{"formula": "CrBrI2", "sg": "Amm2, #38", "xc": "HSE06", "remark": "not the ground state", "max. atomic spin moment ms [μ_B]": 3.144}
{"formula": "rhombohedral LaFeO3", "sg": "R-3c", "case": "+2% uniaxial strain along [11-20], other dimensions held", "measured": "unstrained LaFeO3 (Pnma): ordered moment 3.77 μB (powder, for Fe, time-of-flight neutron diffraction)", "xc": "PBEsol", "max. atomic spin moment ms [μ_B]": 2.506}
{"formula": "CrSnO2", "sg": "P63/mmc, #194", "case": "uudd state", "xc": "AM05", "max. atomic spin moment ms [μ_B]": 2.836, "E − E(FM start) [meV per Cr atom]": 1.702}
{"formula": "K2MnI6", "sg": "Fm-3m, #225", "xc": "vdW-DF2", "max. atomic spin moment ms [μ_B]": 3.341}
{"formula": "MnF2", "sg": "P4/nbm", "measured": "MnF2 (rutile, P42/mnm): ordered moment 5 μB (for Mn)", "xc": "B3LYP", "max. atomic spin moment ms [μ_B]": 4.642}
{"formula": "CuP2MoSe6", "sg": "C2, #5", "xc": "optPBE-vdW", "max. atomic spin moment ms [μ_B]": 2.164}
{"formula": "Cu2CoHfSe4", "sg": "I-42m, #121", "xc": "r2SCAN", "max. atomic spin moment ms [μ_B]": 2.369}
{"formula": "NiAg2Mn2O6", "sg": "R3", "case": "at 6 GPa", "xc": "rMS-RPBEl", "max. atomic spin moment ms [μ_B]": 2.743}
{"formula": "CuSO4", "sg": "I-4, #82", "measured": "CuSO4 (Pnma): ordered moment 0.83 μB (for Cu, 4.2 K)", "xc": "AM05", "max. atomic spin moment ms [μ_B]": 0.552}
{"formula": "CuIn4GaO8", "sg": "F-43m", "xc": "BEEF-vdW", "max. atomic spin moment ms [μ_B]": 0.244}
{"formula": "CrGeO4", "sg": "P-421m, #113", "xc": "HSE06", "max. atomic spin moment ms [μ_B]": 2.097}
{"formula": "Fe4S5", "sg": "Cmcm, #63", "xc": "HSE06", "remark": "doubtful: the result may owe much to the strain of another method's geometry", "max. atomic spin moment ms [μ_B]": 3.073}